Simulation summary

## rhombohedral CdSnNAs (R3m)
PET-OMAD-S (machine-learned potential) results
volume: 20.9 Å³/atom

## cubic Au3La (Fm-3m)
PET-MAD-S 1.6 (machine-learned potential) results
remark: without LO-TO splitting
highest zone-center phonon frequency: 116 cm-1

## trigonal ordered Zn0.25Cd0.25Hg0.5S0.5Te0.5 (P3m1), biaxially strained by +1% in the (0001) plane
DFT-LDA results
lattice constant a: 4.291 Å
lattice constant c: 27.71 Å
density: 6.750 g/cm³
mean distance to the nearest neighbour: 2.513 Å
shortest distance from S to its first shell of neighbours: 2.301 Å
longest distance from S to its first shell of neighbours: 2.595 Å

## trigonal Ge2V2Te5 (P-3m1)
PET-OMat-S (machine-learned potential) results
formation energy: -0.12 eV/atom

## orthorhombic RuPdGeSi (Pmn21)
DFT (PBEsol) results
density: 8.903 g/cm³
mean distance to the nearest neighbour: 2.434 Å
lattice constant a: 3.137 Å
lattice constant b: 5.667 Å
lattice constant c: 6.467 Å
mean distance from the Pd site to its 12 nearest neighbours: 2.761 Å

## V2TaNbSe8 (C2/m)
SevenNet-0 (machine-learned potential) results
formation energy: -0.58 eV/atom

## cubic SrVO3 (Pm-3m), biaxially strained by +2.4% in the (110) plane
DFT (PBEsol) results
density of states within about 0.2 eV of the Fermi level: 0.330 states/eV per atom
largest spin moment on one atom: 0.000 μB
energy relative to the unstrained cell: 14.64 meV/atom
mean in-plane stress, positive in tension: 8.748 GPa

## rhombohedral TiTaCN (R3m)
DFT (PBE) results
formation energy: -1.11 eV/atom

## orthorhombic W2Co2CuAl3 (Pmmm), biaxially strained by +1.5% in the (100) plane
PET-OMat-S (machine-learned potential) results
remark: doubtful: it relaxed to a cell whose proportions differ from the given one's by over 8%
energy relative to the unstrained cell: 1.124 meV/atom
mean in-plane stress, positive in tension: 0.668 GPa

## monoclinic CsCdI2Br (C2)
MACE-MPA-0 (machine-learned potential) results
highest zone-centre vibration of the computed cell: 134.3 cm⁻¹
energy relative to the Pmmm order: -1.062 meV/atom

## tetragonal HfVN2 (P4/mmm), using the HfNbN2 cell parameters
PW91 results
net magnetic moment: 0.47 μB/atom

## L21 Ni2MnGe
DFT (PBE) results
remark: without LO-TO splitting
highest zone-center phonon frequency: 236 cm-1

## orthorhombic Sr2CuTl2O6 (Cmce), under uniaxial strain of -0.8% in the [010] direction
DFT (PBEsol) results
longest distance from Tl to its first shell of neighbours: 2.106 Å
mean transverse strain: 0.258 %

## trigonal Ti8Al2C3N3 (P-3m1)
PW91 results
remark: doubtful: it includes the strain energy of another functional's geometry
formation energy: -1.19 eV/atom

## trigonal ZrTiMoN3 (P3m1)
PET-OMat-S (machine-learned potential) results
elastic constant C44: 169.9 GPa

## monoclinic Si6C5Ge (Cm), biaxially strained by +1.2% in the (001) plane
PET-OMAD-S (machine-learned potential) results
volume: 11.9 Å³/atom

## orthorhombic NbWV2O8 (Pmmm)
DFT (PBE) results
density of states within about 0.4 eV of the Fermi level: 0.480 states/eV per atom
spin polarisation near the Fermi level: 58.91 %
largest spin moment on one atom: 1.702 μB

## orthorhombic ordered Cd0.5Zn0.5Sn2O5 (Amm2)
MACE-MPA-0 (machine-learned potential) results
remark: without LO-TO splitting
highest zone-center phonon frequency: 689 cm-1

## zinc-blende BP (F-43m), -1.5% uniaxial strain along [111]
PET-OMat-S (machine-learned potential) results
remark: without LO-TO splitting
highest zone-center phonon frequency: 817 cm-1
experiment: unstrained BP (zinc blende, F-43m): highest zone-centre phonon = 794 cm⁻¹ (300 K, Raman scattering)

## hexagonal K6CTe (P-6m2)
MACE-MPA-0 (machine-learned potential) results
volume: 40.6 Å³/atom

## tetragonal PbSi4Ge5 (I-4m2), (001) plane strained biaxially by +2%, remaining dimensions unchanged
revTPSS results
density of states within about 0.2 eV of the Fermi level: 0.051 states/eV per atom

## hexagonal SrGa2 (P6/mmm)
DFT (PBEsol) results
elastic constant C13: 20.87 GPa
elastic constant C33: 67.83 GPa
elastic constant C44: 28.87 GPa
Poisson's ratio (Hill average): 0.207
longitudinal speed of sound in a polycrystal: 4.297 km/s
transverse speed of sound in a polycrystal: 2.611 km/s

## GeSiO4 (Cc), -1.6% biaxial strain in the (001) plane
DFT (PBE) results
volume: 15.7 Å³/atom

## wurtzite CuH, biaxially strained by -1% in the (10-10) plane
GW (G0W0@PBEsol) results
calculated band gap: 0.97 eV

## tetragonal Na2Zn (I4/mcm), using the Na2Au cell parameters
DFT (PBE) results
mean distance to the nearest neighbour: 3.012 Å
mean distance from the Zn site to its 10 nearest neighbours: 3.048 Å

## B20 NiSi (P213), under uniaxial strain of +4.5% in the [110] direction
DFT (PBE) results
density of states within about 0.2 eV of the Fermi level: 0.317 states/eV per atom
energy relative to the unstrained cell: 6.674 meV/atom
uniaxial stress, positive in tension: 3.795 GPa

## hexagonal ordered W0.25Mo0.75Te2 (P-6m2), biaxially strained by +2.4% in the (0001) plane
HSE06@PBE results
remark: doubtful: the k-points may have missed a band edge, or a crossing of bands
calculated band gap: 0.99 eV

## defect chalcopyrite CdGa2Se4 (I-4), -2% biaxial strain in the (001) plane
DFT (PBEsol) results
mean electron effective mass: 0.13 m_e
experiment: unstrained CdGa2Se4 (I-4): electron mass = 0.14 m_e (single crystal, 13 K, analysis of measured exciton spectra)

## trigonal ordered Ga0.25Al0.75N (P3m1)
DFT-LDA results
lowest optical phonon at the zone centre (negative if imaginary): 131.7 cm⁻¹

## Te (Cmmm)
DFT-LDA results
remark: doubtful: it includes the strain energy of another functional's geometry
energy relative to the P3221 structure: 16.21 meV/atom

## RhNiCu (P3m1), on the lattice of CoNiCu
DFT (PBE) results
net magnetic moment: 0.31 μB/atom

## Cd5ZnS5Se (P2)
r2SCAN+rVV10 results
remark: doubtful: it includes the strain energy of another functional's geometry
formation energy: -0.82 eV/atom